Computed values

1. ordered MoS1.5Se0.5, sheet: MS2 (remark: doubtful) electron affinity (EA) 3.97 eV
2. NiPdSi (nickel palladium silicide) [F-43m], with the lattice vectors of PtPdSi: DFT-PBEsol lowest optical phonon frequency at Γ (imaginary shown as negative) 161.7 1/cm
3. CoNiSb6 (cobalt nickel antimonide) [C2/m], (001) biaxial strain, ε = -2%: PET-OMat-S (machine-learned potential) strain energy 9.611 meV atom⁻¹, ⟨σ∥⟩ (tension positive) -3.267 GPa
4. Zr3Nb2C5 (zirconium niobium carbide) [I4/mmm], at p = 10 GPa: DFT-PBE calculated bandgap energy 0.00 eV
5. In3MnF6 (indium manganese fluoride) [P4/mnc]: PBE+U lattice constant a 6.233 Å, cell length c 8.939 Å
6. Hf4ZrC2N3 [Imm2], +1% biaxial strain in the (001) plane, other dimensions held: TPSS density of electronic states g(E) within roughly 0.2 eV on either side of the Fermi level 0.269 states/eV per atom
7. GaB3N2As2 [Pmm2], at 4 GPa: DFT-HSE06 calculated bandgap energy 0.75 eV
8. rocksalt scandium monosulfide: DFT-r2SCAN lattice constant a 5.217 Å, mass density 3.602 g/cm^3, mean nearest-neighbour (NN) spacing 2.609 Å, shortest S–neighbor distance in the first coordination shell 2.609 Å, maximum distance from S to its first-shell neighbors 2.609 Å; vs experiment: a = 5.165 Å (NaCl type), density = 3.66 g/cm³ (NaCl type, 298 K)
9. CrReO6 (chromium rhenium oxide) [P4mm]: r²SCAN+rVV10 calculated bandgap energy 0.00 eV
10. HgZnS2 [P3m1]: MACE-MPA-0+D3(BJ) (machine-learned potential) bulk modulus B 63 GPa
11. In2GaAlSe6 (indium gallium aluminum selenide) [Cm]: MACE-MPA-0 (machine-learned potential) E_f -0.62 eV per atom
12. ordered Hf0.5Zr0.5O2 [P-4m2], +3% [001] uniaxial strain: DFT-PBE (remark: doubtful) lowest optical phonon frequency at Γ (imaginary shown as negative) 37.55 1/cm
13. lead selenide [Cmcm]: rev-vdW-DF2 V/N 28.7 Å³/atom; vs experiment: PbSe (Fm-3m): volume = 28.45 Å³/atom (120 K, diffraction)
14. In2GaAl3N6 (indium gallium aluminum nitride) [P3m1], at p = 10 GPa: DFT-PBE lowest optical phonon frequency at Γ (imaginary shown as negative) 53.65 1/cm
15. Nb2WVO8 (niobium tungsten vanadium oxide) [C2/m], (100) biaxial strain, ε = +0.8%: DFT-PBE (remark: not the ground state) lattice constant a 9.621 Å, length of lattice vector b 5.903 Å, cell length c 4.880 Å, mass density 6.575 g/cm^3, mean nearest-neighbour (NN) spacing 1.994 Å, shortest O–neighbor distance in the first coordination shell 1.967 Å
16. WTiO4 (tungsten titanium oxide) [Cmmm]: DFT-r2SCAN density of electronic states g(E) within roughly 0.2 eV on either side of the Fermi level 0.580 states/eV per atom
17. copper dialuminide [I4/mmm], with the lattice vectors of RuAl2: DFT-r2SCAN elastic modulus C44 45.96 GPa
18. MoSe2, sheet: HSE06@PBE calculated lowest direct bandgap 1.977 eV
19. Ge2Sc2Te5 [P-3m1]: optB86b-vdW electron effective mass m* 0.53 m0
20. PbGe3Se4 [Pm], +3% biaxial strain in (001), no Poisson relaxation: GLLB-SC mh* (harmonic average over directions) 0.821 m0
21. ordered In0.5Ga0.5P [Cm], -0.75% [100] uniaxial strain: DFT-PBE lattice constant a 14.91 Å, length of lattice vector b 4.045 Å, cell length c 9.704 Å, mass density 4.358 g/cm^3, mean nearest-neighbour (NN) spacing 2.433 Å, shortest P–neighbor distance in the first coordination shell 2.362 Å
22. Zr3Si3N8 [R3]: DFT-PBEsol mh* (harmonic average over directions) 1.501 m0
23. Cd3Se2Te [P3m1], +1% biaxial strain in the (0001) plane: DFT (LDA) (remark: without LO-TO splitting) maximum zone-center phonon frequency (no LO-TO splitting) 195 1/cm
24. ordered PbGe0.75Sn0.25 [R3m]: DFT-PBE density of electronic states g(E) within roughly 0.2 eV on either side of the Fermi level 0.202 states/eV per atom